HSE06 gives CsNaMnH6 (F-43m) a computed bandgap energy of 4.17 eV. r²SCAN+D3(BJ) gives C6H5NO3 (P21/m) (at 1 GPa) a computed bandgap energy of 2.77 eV. LDA (VWN) predicts that Hf8Cr (I4/mmm) has a computed bandgap energy of 0.00 eV. HSE06 predicts that BaSeCl (Immm) has a computed bandgap energy of 2.31 eV. HISS predicts that K3Ag3SbAs (R3m) has a computed bandgap energy of 2.00 eV. LDA gives CdCu2O3 (Pmmn) a computed bandgap energy of 0.00 eV. HSE06 predicts that NbMoSe5 (P21/m) has a computed bandgap energy of 0.00 eV. MGGAC gives In2AlSe4 (I-4) a computed bandgap energy of 0.00 eV. SCAN+rVV10 gives Bi2TaSbO8 (P2/c) a computed bandgap energy of 2.82 eV. PBEsol gives InGa3P2As2 (P3m1) a computed bandgap energy of 0.52 eV. MS0 gives C2H3AuClN (P21/m) (1.5 GPa) a computed bandgap energy of 3.25 eV. HSE06 gives MgIr2Ge2 (Pmmn) a computed bandgap energy of 0.00 eV. HSE06+D3(BJ) predicts that C4H8N2O4 (C2/m) has a computed bandgap energy of 4.49 eV. PBEsol predicts that lithium tantalate (Pnma) (3 GPa) has a computed bandgap energy of 2.79 eV. Experimentally, LiTaO3 (R3c) at ambient pressure has a band gap of 4.53 eV (powder, diffuse reflectance). r²SCAN0 predicts that WMoO6 (R3m) (biaxial ε∥ = -1%, (0001) plane) has a computed bandgap energy of 4.29 eV. HSE06 gives double perovskite Ba2NiMoO6 (Fm-3m) a computed bandgap energy of 3.51 eV. revM06 predicts that Y2GeCl2 (R-3m) has a computed bandgap energy of 1.65 eV. HSE06 predicts that Hf3Mo2C2N3 (R3m) (at 5 GPa) has a computed bandgap energy of 0.00 eV. HSE06 predicts that HfAu4Zn (C2/m) has a computed bandgap energy of 0.00 eV. r²SCAN+rVV10 predicts that La6CoSn2 (P-62m) (biaxial ε∥ = -1.5%, (0001) plane) has a computed bandgap energy of 0.00 eV. PBEsol predicts that Sc2CS (P-4m2) has a computed bandgap energy of 0.00 eV. r2SCAN predicts that V12Cu3Ni (I4/mmm) has a computed bandgap energy of 0.00 eV. PBEsol gives Mo2SnB (R3m) a computed bandgap energy of 0.00 eV. TM predicts that FeCoPtNi5 (Pmm2) has a computed bandgap energy of 0.00 eV.